r²SCAN gives LiBi4Nb3O14 (#15) a calculated width of the largest electronic gap close to E_F of 3.196 eV and a calculated HOMO-LUMO gap of 3.196 eV. Experimentally, it has a band gap of 3.0 eV (UV-visible spectra).

r²SCAN gives Pb substituting for Al (site 2 of 2) in Ga3Al4N7 (C2/m) (1 in 16) a calculated width of the largest electronic gap close to E_F of 1.742 eV and a calculated HOMO-LUMO gap of 0.000 eV.